Calculated properties

r2SCAN+rVV10 predicts that rhombohedral zirconium monobromide [R-3m] has a CIELAB lightness L* of 66, an a* of -1, a CIE b* of -8 and a colour coordinate C* (CIELAB) of 8. DFT (r2SCAN) predicts that rhombohedral Fe8Hf3V [R3m] has a DOS(E_F) of 0.68 per eV per atom. r2SCAN+rVV10 predicts that In4Sb3As [P-43m] has a G of 23.4 GPa, a Young's modulus of 60.4 GPa, a Poisson's ratio (μ) of 0.29, a D_calc of 5.66 g cm⁻³, a bulk modulus (K) of 48.7 GPa and a universal anisotropy index A^U of 0.58. hybrid DFT (HSE06) gives C7H3NO4Pb [P21/c] a calculated energy gap of 3.9 eV. DFT (r2SCAN) predicts that monoclinic Mg3N6PuZr2 [C2/m] has a Mg–N nearest-neighbor distance of 2.22 Å, a Zr–N nearest-neighbor distance of 2.22 Å and a Pu–N nearest-neighbor distance of 2.30 Å. r2SCAN shifted to the HSE06 gap gives Ba3Zn5In2O11 [F-43m] an optical absorption edge at 10 μm⁻¹ (direct transitions only) of 4.39 eV, a direct contribution to the absorption coefficient at 589 nm of 0.00 per μm and a η_max of an ideal 0.5 μm thick solar cell (direct transitions only) of 1.6 %. DFT (r2SCAN) predicts that orthorhombic La3NiPd3 [Imm2] has an avg. Bader vol. (La) of 23.1 Å3, an avg. Bader vol. (Ni) of 18.0 Å3 and an avg. Bader vol. (Pd) of 26.0 Å3. r2SCAN+rVV10 predicts that tetragonal Bi2InMg2 [P4/mbm] has an electric field gradient (EFG) V_zz at magnesium nuclei of -0.49 ×10²¹ V/m², a Mg quadrupolar asymmetry parameter η_Q of 0.45, a Mg quadrupolar coupling magnitude of 2.37 MHz, a maximum magnesium nuclear quadrupole resonance (NQR) frequency of 0.686 MHz, an electric field gradient (EFG) V_zz at indium nuclei of 2.59 ×10²¹ V/m² and an In quadrupolar asymmetry parameter η_Q of 0.00. DFT (r2SCAN) predicts that CaPdSn4 [Cmmm] has a plasma frequency of 4.88 eV, a root-mean-square Fermi velocity of 7.79 ×10⁵ m/s, a λ × ρ_0 of 17.2 ×10⁻¹⁶ Ω m², a smallest principal plasma frequency of 2.87 eV, an ω_p,max of 5.79 eV and a resistivity × MFP along the best axis of 13.1 ×10⁻¹⁶ Ω m². r2SCAN+rVV10 predicts that triclinic C19H14FN3O3 [P-1] has a calculated direct band gap of 2.75 eV. DFT (r2SCAN) predicts that monoclinic Nb4Ta3W2 [C2/m] has a CIELAB lightness L* of 78, an a* of 0.00, a CIE b* of 2 and a colour coordinate C* (CIELAB) of 2. DFT (r2SCAN) gives cubic CuGaMnZn [F-43m] a reflectance (λ = 450 nm) of 46 %, a reflectance (λ = 550 nm) of 50 %, a reflectance (λ = 633 nm) of 49 % and a reflectance (λ = 650 nm) of 48 %. r2SCAN+rVV10 gives tetragonal LaPdSb2 [P4/nmm] a plasma frequency of 3.59 eV, a root-mean-square Fermi velocity of 4.15 ×10⁵ m/s, a λ × ρ_0 of 18.4 ×10⁻¹⁶ Ω m², a smallest principal plasma frequency of 1.91 eV, an ω_p,max of 4.18 eV and a resistivity × MFP along the best axis of 13.9 ×10⁻¹⁶ Ω m². DFT (r2SCAN) predicts that rhombohedral HfSe8Ti4 [R-3m] has a (ρλ)_max (worst transport axis) of 65.3 ×10⁻¹⁶ Ω m² and a spin polarization of the current of -33 %. r2SCAN+rVV10 predicts that monoclinic Cl9Cu2K3Np [C2/m] has a calculated fundamental gap including spin–orbit effects of 0.09 eV. DFT (r2SCAN) gives rhombohedral AcBi2O6Tl [R3] an atomic volume of 17 Å^3/atom. DFT (r2SCAN) predicts that tetragonal La5OSi3 [I4/mcm] has a plasma frequency of 1.72 eV, a root-mean-square Fermi velocity of 2.08 ×10⁵ m/s, a λ × ρ_0 of 39.5 ×10⁻¹⁶ Ω m², a smallest principal plasma frequency of 1.18 eV, an ω_p,max of 1.93 eV and a resistivity × MFP along the best axis of 32.4 ×10⁻¹⁶ Ω m². DFT (r2SCAN) gives rhombohedral GaPd2Sc4 [R-3m] an avg. Bader vol. (Sc) of 12.8 Å3, an avg. Bader vol. (Pd) of 32.7 Å3 and an avg. Bader vol. (Ga) of 22.8 Å3. DFT (r2SCAN) predicts that orthorhombic GeS4Sc6 [Cmcm] has an orbital-resolved DOS at E_F for Sc 3d (eV⁻¹ per Sc atom) of 0.76, an orbital-resolved DOS at E_F for Ge 4s (eV⁻¹ per Ge atom) of 0.009, an orbital-resolved DOS at E_F for Ge 4p (eV⁻¹ per Ge atom) of 0.097 and an orbital-resolved DOS at E_F for S 3p (eV⁻¹ per S atom) of 0.044. DFT (r2SCAN) predicts that hexagonal CoFeP [P-62m] has a Co–P nearest-neighbor distance of 2.15 Å and a Fe–P nearest-neighbor distance of 2.28 Å. hybrid DFT (HSE06) gives trigonal Ca2Cl9Cs3Mg [P-3m1] a calculated energy gap of 6.9 eV. DFT (r2SCAN) gives BaMnRhAs2 [I-4m2] a plasma frequency of 2.27 eV, a root-mean-square Fermi velocity of 3.12 ×10⁵ m/s, a λ × ρ_0 of 30.8 ×10⁻¹⁶ Ω m², a smallest principal plasma frequency of 1.81 eV, an ω_p,max of 2.47 eV and a resistivity × MFP along the best axis of 25.9 ×10⁻¹⁶ Ω m². DFT (r2SCAN) gives tetragonal NbO3Sr [P4/mbm] an atomic volume of 13 Å^3/atom. As measured, NbO3Sr (Pnma) has a volume of 13.07 Å³/atom (diffraction). r2SCAN+rVV10 predicts that trigonal ClIrS [P3m1] has an Ir–S nearest-neighbor distance of 2.29 Å and an Ir–Cl nearest-neighbor distance of 2.52 Å.